At the MACE-MPA-0 (machine-learned potential) level, HfZr3S8 (space group P-4m2) shows a lowest zone-center optical phonon frequency (negative if imaginary) of -36.02 cm⁻¹.
At the LAK level, Zn2Ni3O5 (zinc nickel oxide) (space group #166) (spin polarization neglected) (remark: doubtful: it includes the strain energy of another functional's geometry) shows a total energy minus that of the run with ferromagnetic starting moments of 1326 meV per Ni atom.
According to DFT-PBEsol, WSnS4 (tungsten tin sulfide) (space group #74) (-1% (001) biaxial strain) has a near-Fermi-level density of states (DOS, window half-width ≈ 0.4 eV) of 0.391 states/eV per atom, an E_strained − E_unstrained of 1.208 meV/atom and a mean biaxial stress (tension positive) of -0.846 GPa.
At the DFT-PBE level, In2GaN3 (indium gallium nitride) (space group #139) shows a computed minimum direct band gap of 0.994 eV.
According to DFT-PBE, Sr2FeVO6 (strontium iron vanadium oxide) (space group #123) (remark: doubtful: it includes the strain energy of another functional's geometry) has a heat of formation of -2.38 eV/atom.
According to DFT-PBE, intermetallic TcMn2Ga2Al10 (space group #8) has a largest local spin magnetic moment μ_spin of 0.820 μ_B.
At the PET-MAD-S 1.6 (machine-learned potential) level, HfSi (hafnium silicide) (space group #194) (wurtzite starting geometry) shows a heat of formation of -0.16 eV/atom. Measurements on HfSi (Pnma) find a formation enthalpy of -142 kJ/mol, or -0.737 eV/atom (298 K).
At the rVV10 level, wurtzite GaSb shows an atomic volume of 30.2 Å³ per atom.
According to PET-OMat-S (machine-learned potential), Pt3Cd4 (space group C2/m) has a heat of formation of -0.21 eV/atom.
According to DFT-PBE, InSb-I has a Vickers hardness HV from an empirical formula of 2.882 GPa, a longitudinal wave speed cL in a polycrystal of 3.399 km s⁻¹, a S-wave velocity of the polycrystalline material of 1.884 km s⁻¹ and a ΘD (elastic) of 188.3 K. In experiments on InSb (F-43m), the microindentation hardness is 220 kgf/mm², or 2.16 GPa, the longitudinal speed of sound is 3.66 km/s (298 K), the transverse speed of sound is 1.91 km/s (293 K) and the Debye temperature is 206 K (calorimetric, limit T to 0 K).
At the DFT-PBEsol level, pre-perovskite PbTiO3 (+1.2% (001) biaxial strain) shows an atomic volume of 14.7 Å³ per atom. Measurements on unstrained PbTiO3 (I4/m) find a volume of 14.65 Å³/atom (293 K, diffraction).
At the MACE-MPA-0 (machine-learned potential) level, SnSi3Ge4 (space group P3m1) shows an atomic volume of 23.5 Å³ per atom.
According to DFT-r2SCAN, HfWMo2N4 (hafnium tungsten molybdenum nitride) (space group #156) (pressurized to 5 GPa) has an atomic volume of 10.3 Å³ per atom.
According to DFT-PBEsol, FeRu (space group P4/mmm) (-0.5% uniaxial strain along [100]) (remark: doubtful) has a lowest zone-center optical phonon frequency (negative if imaginary) of 164.9 cm⁻¹.
According to PBE0@PBE, RbAuSe (rubidium gold selenide) (space group #63) (+3% shear, axes [001] and [010]) has a computed band gap of 3.32 eV.
At the AM05 level, AlMoCo2 (space group Cmmm) shows an atomic volume of 12.1 Å³ per atom.